CsNa2TaSe3S [Cm, No. 8]; DFT (PBEsol); volume: 31.2 Å³ per atom
NbSBr2 [C2]; MACE-MPA-0+D3(BJ) (machine-learned potential); volume: 25.7 Å³ per atom
Fe7Pd9 [I4/mmm, No. 139], -0.5% biaxial strain in the (110) plane; DFT (r2SCAN) (remark: not the ground state); volume: 14.0 Å³ per atom
Hf4NbN4 [I4/m, No. 87]; DFT (r2SCAN); volume: 12.6 Å³ per atom
W2Mo2S2Te5Se [Cm]; HSE06+D3; volume: 23.0 Å³ per atom
W3Pt [Pm-3n], -1% biaxial strain in the (001) plane; DFT (PBEsol); volume: 15.3 Å³ per atom
ordered Si0.5Ge0.375Sn0.125 [Amm2, No. 38], at 1 GPa; PET-MAD-S 1.6 (machine-learned potential); volume: 22.5 Å³ per atom
Tl2Te (thallium(I) telluride) [P-3m1, No. 164], +4.5% biaxial strain in the (0001) plane; MACE-MPA-0 (machine-learned potential); volume: 39.3 Å³ per atom [experimental value: unstrained Tl2Te (C2/c): volume = 32.68 Å³/atom (293 K, diffraction)]
ordered Sc0.4In0.4Al0.2N [R3m, No. 160], R3m order with 12% unlike pairs; MACE-MPA-0 (machine-learned potential); volume: 11.5 Å³ per atom
NbW3Se7Te [P3m1, No. 156]; HSE06+D3(BJ); volume: 19.7 Å³ per atom
BaMgCu2P2 [P-3m1, No. 164], +1.5% biaxial strain in the (10-10) plane; DFT (r2SCAN); volume: 19.1 Å³ per atom
In4SbAs3Ge4S4 [R3m]; DFT (r2SCAN); volume: 26.1 Å³ per atom
Li4HgP2 [R-3m, No. 166]; DFT (r2SCAN); volume: 18.9 Å³ per atom
Mg2Au2Ga [Immm, No. 71], +3% biaxial strain in the (010) plane; BLYP (remark: doubtful: it relaxed to a cell whose proportions differ from the given one's by over 8%); volume: 20.9 Å³ per atom
SnO2 (tin dioxide) [I4/m, No. 87]; DFT (r2SCAN); volume: 15.2 Å³ per atom [experimental value: SnO2 (P42/mnm): volume = 11.92 Å³/atom (diffraction)]
ordered Zr0.5Ti0.5Pd [P4/mmm, No. 123], -1.5% biaxial strain in the (001) plane; DFT (PBEsol); volume: 16.4 Å³ per atom